crystal & space group & system & expt. & functional & remark & result \\
\hline
AsMgPSn & Cc, no. 9 & - & - & HSE06 & - & mean separation ⟨d⟩ between magnesium and its 4 closest neighbors 2.586 Å \\
In2AlNSb2 & P3m1 & - & - & HSEsol & without LO-TO splitting & ω_max(Γ) 704 cm⁻¹ \\
Y2Al2Se & R-3m & - & - & HSE06 & - & calculated energy band gap 0.00 eV \\
RbIF2 & P63/mmc & - & - & PBEsol & - & ε(0) 5.6 \\
CSi2SrTa2 & P4/mmm, no. 123 & - & - & HSE06 & - & cell volume per atom 17.7 Å^3/atom \\
LuPd & Cmcm & - & LuPd (Pm-3m): volume = 20.04 Å³/atom (diffraction) & r²SCAN & - & cell volume per atom 20.8 Å^3/atom \\
Ga3Al2N4As & Cm & - & - & HSE06 & doubtful: it includes the strain energy of another functional's geometry & formation enthalpy -0.68 eV/atom \\
TaZr3CN3 & Pmm2 & on the lattice of HfZr3CN3 & - & HSE03 & - & calculated energy band gap 0.00 eV \\
MoV & Cmm2, no. 35 & - & - & PBEsol & - & dimensionless electron–phonon coupling λel-ph 0.406; electron mean free path at room temperature 8.393 nm \\
CoI6Pb2 & C2/m, no. 12 & - & - & HSE06 & - & net magnetic moment μ 0.33 Bohr magnetons per atom \\
Ge2Si2TaTi & Amm2, no. 38 & - & - & r²SCAN & - & formation enthalpy -0.24 eV/atom \\
hcp Co & - & - & saturation moment per atom = 1.7 μB (hcp) & HSE06 & doubtful: it relaxed to a cell whose proportions differ from the given one's by over 8% & net magnetic moment μ 2.15 Bohr magnetons per atom \\
MgO5SiSn & Cc, no. 9 & - & - & MACE-MPA-0 (machine-learned potential) & - & formation enthalpy -2.49 eV/atom \\
C6Li2N6RuZn & Fm-3m, no. 225 & - & - & PBEsol & - & cell volume per atom 18.2 Å^3/atom \\
L12 Al3Zr & Pm-3m, no. 221 & at 6 GPa & - & LDA & - & D(E) averaged from about 0.2 eV below to about 0.2 eV above EF 0.431 states/eV per atom; average electron speed at the Fermi level 7.372 10⁵ m/s \\
H4LaY & P4/nmm, no. 129 & 2 + 2 superlattice & - & vdW-DF-C09 & - & formation enthalpy -0.80 eV/atom \\
F3O3Rb3Te & R3, no. 146 & on the lattice of Cs3TeO3F3 & - & HSE12s+SOC & - & calculated lowest direct bandgap 4.660 eV \\
As4CdGaInSn & I-4, no. 82 & - & - & r²SCAN & - & density 5.526 g/cm³; average nearest-neighbour interatomic distance 2.534 Å; lattice parameter a 6.011 Å; lattice parameter c 11.90 Å; mean separation ⟨d⟩ between indium and its 4 closest neighbors 2.656 Å; mean separation ⟨d⟩ between gallium and its 4 closest neighbors 2.472 Å \\
O3Te & Pnnm, no. 58 & - & - & DD-PBE0+SOC & - & calculated lowest direct bandgap 3.178 eV \\
V2W & I4/mmm, no. 139 & on the lattice of Ta2W & - & PBEsol+DMFT & - & max. long-lived d moment (PM state) 0.458 μ_B; largest instantaneous d-shell magnetic moment 1.983 μ_B; ratio of the quasiparticle effective mass to the band mass 1.377 \\
MgSi2SrZn & I-4m2, no. 119 & - & - & r²SCAN & - & D(E) averaged from about 0.2 eV below to about 0.2 eV above EF 0.190 states/eV per atom; polarization-averaged intraband plasma energy 2.599 eV; in-plane Drude plasma frequency 2.596 eV; Drude plasma energy ħω_p along the c axis 2.603 eV; direction-averaged resistivity scaling figure of merit (ρ0λ) 43.49 10⁻¹⁶ Ω m²; bulk resistivity × MFP, basal plane 44.38 10⁻¹⁶ Ω m² \\
monoclinic O2Zr & P2_1/c, no. 14 & at 15 GPa & O2Zr (monoclinic, P21/c) at ambient pressure: band gap = 5.83 eV (direct) & HSE03 & - & calculated energy band gap 5.65 eV \\
SSe2Sr3 & P-3m1, no. 164 & at 0.5 GPa & - & r²SCAN & - & relative change in volume ΔV/V0 -1.037 % \\
As4O2S3Se & P1, no. 1 & - & - & HSE06+D3(BJ) & - & compression modulus 21 GPa \\